Calculated properties

FeCoPtNi (Pmmm), +0.8% uniaxial strain along [001] by EAM (force field) => average volume per atom 12 Å³/atom
Pb1 Pd3 S4 (Pmmm) by LDA => ΔH_f -0.4 eV per atom
Hf2W2N5 (C2/m) by LDA => ΔH_f -1.4 eV per atom
Cd1 Hg2 Se6 Zn3 (Cm) by HSE06@PBE => calculated bandgap energy 1.1 eV
MgSnO2 (P4mm) by LDA => effective mass of electrons 0.32 m₀
Bi1 Se4 Ta1 (P-6m2), -3% biaxial strain in the (0001) plane by PBE+D3(BJ) => a 3.449 Å, c 13.43 Å, calculated density 8.472 g/cm3, average nearest-neighbor distance 2.743 Å, shortest Se–neighbor distance in the first coordination shell 2.602 Å, distance from Se to its farthest first-shell neighbor 2.884 Å
GeSi3O8 (P3m1) by revTPSS (remark: doubtful: it includes the strain energy of another functional's geometry) => ΔH_f -2.5 eV per atom
Hf1 O8 Zr3 (I-42m), +1% uniaxial strain along [001] by SevenNet-0+D3(BJ) (machine-learned potential) => average volume per atom 11 Å³/atom
Be12 Ti1 (I4/mmm), +0.75% biaxial strain in the (100) plane by MACE-MPA-0 (machine-learned potential) => average volume per atom 9 Å³/atom
alpha-NaS (P-62m), +1% biaxial strain in the (0001) plane by PET-OMAD-S+D3(BJ) (machine-learned potential) => average volume per atom 21 Å³/atom; vs measured: unstrained NaS (R-3m): volume 26.23 Å³/atom (diffraction)
O4 Si1 Sn1 (P2), +2.4% biaxial strain in the (100) plane by vdW-DF-cx => reciprocal of the direction-averaged inverse hole effective mass 3.972 m₀
CuSn (P63/mmc), on the lattice of AuSn by PBEsol (remark: without LO-TO splitting) => highest-frequency Γ mode without LO–TO splitting 115 1/cm